Benchmark for Li6PO5Cl (F-43m)

Lattice constant a: calculated: HSE06 hybrid DFT 8.212 Å; r2SCAN meta-GGA 8.207 Å | expt.: 8.223 Å (X-ray diffraction)